Computed values

tetragonal Ca₂TiPbO₆ (P4/mmm); DFT (PBEsol); V/N 13.1 Å³/atom
tetragonal ordered In₀.₅Ga₀.₂₅Al₀.₂₅N (I4̄2m); GFN1-xTB (tight binding); V/N 14.7 Å³/atom
monoclinic Hf₂Nb₂Mo₂C₅ (Cm), (001)-plane biaxial strain: -0.8%; PET-MAD-S 1.6 (machine-learned potential); V/N 12.1 Å³/atom
B2 RuSi; DFT-LDA; V/N 12.1 Å³/atom
BeFeNi2 (P4/mmm); PET-OMat-S (machine-learned potential); V/N 10.1 Å³/atom
orthorhombic ScTaMgAs (Pmmn); r2SCAN meta-GGA; V/N 20.7 Å³/atom
zinc-blende AlP (F4̄3m), (001)-plane biaxial strain: -0.8%; PBEsol+D3(BJ); V/N 19.8 Å³/atom
rhombohedral VNbCN (R3m); r2SCAN meta-GGA; V/N 10.0 Å³/atom
θ-Al₂O₃; WC; V/N 9.5 Å³/atom; vs experiment: volume 9.37 Å³/atom (diffraction)
MnPd (R-3m); DFT (PBE) (remark: not the ground state); V/N 15.2 Å³/atom; vs experiment: MnPd (P4/mmm): volume 14.84 Å³/atom (diffraction)
hexagonal GeC (P6₃/mmc), under 1.5 GPa pressure; MACE-MPA-0+D3(BJ) (machine-learned potential); V/N 14.8 Å³/atom
trigonal Si₃CGe₂ (P3m1), (0001)-plane biaxial strain: +0.75%; PET-OMat-S (machine-learned potential); V/N 17.9 Å³/atom